| compound | symmetry | case | method | remark | calculated band gap [eV] | expt. |
|---|---|---|---|---|---|---|
| C6H10Br2N2Pt | P21/c | pressure: 4 GPa | rVV10 | - | 2.1 | - |
| Pd2Ti | I4/mmm | pressure: 20 GPa | LDA | - | 0.0 | - |
| CoTaSi | Pnma | - | r²SCAN | - | 0.0 | - |
| SnS2 (tin disulfide) | R-3m | +0.5% isotropic strain within the (10-10) plane | HSE06+D3(BJ) | - | 2.2 | unstrained SnS2 (hexagonal, P-3m1): band gap 2.22 eV (300 K) |
| SnGe3S2TeSe | Cm | pressure: 1 GPa | GGA-PBEsol | - | 0.0 | - |
| Zn2BeMgO4 | I-42m | - | HSE | - | 3.9 | - |
| Hg3Cd3Zn2Se2Te6 | P1 | - | HSE | - | 0.8 | - |
| HgZn5S5Se | P3m1 | -2.4% uniaxial strain along [0001], other dimensions held | M11 | - | 6.8 | - |
| MoOF4 (molybdenum oxytetrafluoride) | C2/c | - | rVV10 | - | 3.7 | - |
| CuFe2Ba3O8 | Pmmm | - | optB88-vdW | - | 0.0 | - |
| YbNaSe2 | P63/mmc | - | HSE | 4f levels left out | 2.7 | YbNaSe2 (R-3m): band gap 1.9 eV (optical absorption) |
| Zn5CdSe4Te2 | P31m | ε_biax = +1.6% in the (0001) plane, all other strains zero | PBEsol0 | - | 2.2 | - |